Calculated properties

r²SCAN run on rock-salt HfC (Fm-3m) finished: net spin moment = 0.00 μ_B/atom
r2SCAN+rVV10 run on V₇S₁₃ (P1̄) finished: maximum local magnetic moment = 1.79 μ_B, μ_0M_s = 0.39 T, E(lowest non-FM order) − E(FM) = 5 meV per magnetic atom
r2SCAN+U run on SrLaNiTaO₆(1 1 2) surface (Pc) finished: specific surface energy = 1.35 J/m²
r²SCAN run on Sc₂TeS₂ (Fdd2) finished: modulus of elasticity in shear = 34 GPa, E = 83 GPa
r²SCAN run on TaWB₂(2 1 0) surface (P2₁/m) finished: non-dissociative N₂ adsorption energy with the r2SCAN functional = -0.77 eV
r²SCAN run on V₁₆Cd₈C₁₁ (P2/m) finished: formation energy from the elements = -0.45 eV per atom
r²SCAN run on RbCuGaAlS₄ (C2/c) finished: bulk modulus K = 46 GPa
r²SCAN run on KNaBa₄C₁₂H₇ (P3m1) finished: calculated band gap = 0.00 eV
r²SCAN run on Sn₆Sb₄OTe(1 3 1) surface (Cm) (remark: on the O side of (131), with the saddle 0.27 eV below the gas) finished: Ea(H₂O(g) dissociative adsorption, r2SCAN) = 0.00 eV
r2SCAN+rVV10 run on Ba₄Sc₈Ru₃RhSb₄ (Cmmm) finished: V/N = 26.0 Å³ per atom
r²SCAN run on TiTaAl₂(1 0 0) surface (I4/mmm) finished: vacuum work function = 4.10 eV
r²SCAN run on MnP-type CoAs(1 0 1) surface finished: vacuum work function = 5.13 eV
r²SCAN run on Li4Cu2AsP (Pmn21) finished: net spin moment = 0.00 μ_B/atom
r²SCAN run on Mn₄Co₄Rh₄SnSb₃ (P4/mmm) finished: ρ = 9.72 g/cm^3, signed distance to the hull of all other phases (positive above) = 37 meV/atom, cohesive energy Ec = 4.38 eV per atom, DOS at EF = 0.20 per eV per atom
r²SCAN run on Hf₂Ti₂N₃ (C2/m), neutral nitrogen vacancy (V_N) finished: ΔM_tot per vacancy = 0.00 μ_B
r2SCAN+rVV10 run on AgCuZnSnTe₄(2 1 3) surface (I4̄) finished: specific surface energy = 0.51 J/m²
a search for surface states (r2SCAN) run on wurtzite AlAs (P6₃mc) (remark: may differ on a face or cut of like energy) finished: calculated energy range of the band gap covered by surface states = 0.30 eV, calculated extent of occupied surface states into the band gap = 0.00 eV, calculated energy depth to which empty surface states extend into the bandgap = 0.30 eV
HSE06 run on LiGa₂ZrTa₃O₁₃ (P2₁) finished: net spin moment = 0.00 μ_B/atom
r²SCAN run on La₁₂Sn₃TcO₂₄ (R3̄) finished: modulus of elasticity in shear = 36 GPa, E = 99 GPa
HSE06 run on GaAlO₃ (R3̄) finished: calculated Eg^dir = 6.17 eV; vs lab value: GaAlO3 (alloy, R-3c): band gap 6.45 eV (film, XPS energy-loss onset)
r2SCAN+rVV10 run on Ba₃Sr₂Sn₄O₁₃ (Cmcm) finished: V/N = 14.2 Å³ per atom
r2SCAN+rVV10 run on Cu₃SbS₃ (P2₁3) finished: V/N = 20.7 Å³ per atom; vs lab value: Cu3SbS3 (I-43m): volume 19.51 Å³/atom (diffraction)
r²SCAN run on Tl₄MoO₅ (P2₁3) finished: ρ = 6.58 g/cm^3, signed distance to the hull of all other phases (positive above) = 35 meV/atom, cohesive energy Ec = 4.14 eV per atom
r²SCAN run on Gd₈AuGa₇O₂₄(1 0 1̄) surface (P1̄) finished: specific surface energy = 1.12 J/m²
r2SCAN+rVV10 run on HfTi₃O₈ (Cm) finished: V/N = 12.5 Å³ per atom
r²SCAN run on chalcopyrite ZnSnN₂ (I4̄2d) finished: V/N = 13.5 Å³ per atom
r²SCAN run on Sc₂Hf₃GeSe₁₀ (P1̄) finished: net spin moment = 0.00 μ_B/atom
r²SCAN run on LiSiB(101̄0) surface (P6₃mc) finished: specific surface energy = 1.27 J/m²
r²SCAN run on Au3Ti7N5 (P3m1) finished: formation energy from the elements = -1.44 eV per atom
the study of adsorption in HSE06+D4 (starting from r2SCAN+rVV10's structures) run on CuInSiS₄(1 1 0) surface (I4̄) finished: adsorption energy of hydrogen from HSE06 with the D4 dispersion correction = -0.23 eV
r2SCAN+rVV10 run on Hg₃Cd₄O₆(OH)Cl (C2/m) finished: V/N = 15.2 Å³ per atom
r2SCANh run on Zn₁₂Sn₁₂BiAs₆P₁₇ (P1) finished: net spin moment = 0.00 μ_B/atom